Simulation summary

Task: estimate the r²SCAN result for Ti4O5 (I4/m) (+1% uniaxial strain along [001]).
Answer: lattice parameter a 6.583 Å, lattice constant c 4.185 Å, crystal density 4.971 g/cm3, mean nearest-neighbour distance 2.032 Å, shortest O–neighbor distance in the first coordination shell 2.001 Å and longest O–X distance (X = first-shell neighbor) 2.128 Å
When unstrained Ti4O5 (tetragonal, I4/m) is measured, a = 6.632, c = 4.156 Å (phase stable below 720 C, X-ray diffraction).

Task: estimate the r²SCAN result for Pt5ZnAl2 (Cmmm).
Answer: N(E) within ~0.2 eV of E_F 0.157 states/eV per atom

Q: What does mBEEF give for Pd3In7 (Im-3m)?
A: The enthalpy of formation is -0.48 eV per atom.
Measurements on it find a formation enthalpy of -430 kJ/mol, or -0.4457 eV/atom (300 K, high-temperature direct drop calorimetry).

Task: estimate the PET-OMat-S (machine-learned potential) result for BaMgAg2V2O8 (P-3) (+0.8% uniaxial strain along [0001]).
Answer: V/N 14.3 Å3/atom

Q: What does HSE06 give for zinc germanate (#122)?
A: The calculated minimum direct band gap is 3.852 eV.
In the lab, Zn2GeO4 (R-3) shows a band gap of 4.68 eV.

Task: estimate the SCAN result for Cd3Hg2ZnTe6 (Cm) (remark: doubtful: it includes the strain energy of another functional's geometry).
Answer: enthalpy of formation -0.36 eV per atom

Q: What does r²SCAN give for NbTaV₂C₄ (niobium tantalum vanadium carbide) (#12)?
A: The N(E) within ~0.2 eV of E_F is 0.414 states/eV per atom.

Task: estimate the PBEsol result for zircon-type ZrSiO₄ (+2% biaxial strain in the (110) plane).
Answer: V/N 11.1 Å3/atom
In experiments on unstrained ZrSiO4 (I41/amd), the volume is 10.90 Å³/atom (diffraction).